DFT results

[GGA-PBEsol] hexagonal Ni3 O1 (P6322): volume = 9.9 Å³/atom
[OFR2] tetragonal F2 I2 Mg1 Rb2 (I4/mmm): volume = 25.7 Å³/atom
[DFT-LDA] 1T-VSeS (P3m1): volume = 16.7 Å³/atom
[TM] tetragonal Cr2 P1 Pt1 W1 (P4/mmm): volume = 15.4 Å³/atom
[GGA-PBEsol] monoclinic Hf1 N3 Ti1 Zr1 (Cm): volume = 10.8 Å³/atom
[rVV10] C5H5Br2N (Pca21), at 6 GPa: volume = 10.5 Å³/atom [expt.: C5H5Br2N (Pca21) at ambient pressure: volume = 13.58 Å³/atom (297 K, diffraction)]
[CHGNet 0.3.0 (machine-learned potential)] TiO2-B, +0.5% uniaxial strain along [100]: volume = 12.3 Å³/atom [expt.: unstrained TiO2 (P42/mnm): volume = 10.38 Å³/atom (diffraction)]
[HSE06+D3] triclinic C18H10Cl2O2S2 (P-1), at 4 GPa: volume = 9.5 Å³/atom [expt.: C18H10Cl2O2S2 (P-1) at ambient pressure: volume = 11.20 Å³/atom (130 K, diffraction)]
[r2SCAN+SOC] orthorhombic Sn3 Ta2 Ti3 Zr1 (Amm2): volume = 19.5 Å³/atom
[SCAN+rVV10] tetragonal Al3 Co2 W1 (P-4m2): volume = 14.6 Å³/atom
[rVV10] triclinic C6H11NO5 (P1), +1.5% uniaxial strain along [010]: volume = 8.1 Å³/atom [expt.: unstrained C6H11NO5 (P1): volume = 8.15 Å³/atom (150 K, diffraction)]
[GGA-PBEsol] monoclinic C2 Pd2 Pt1 (C2), -1.5% biaxial strain in the (010) plane: volume = 12.1 Å³/atom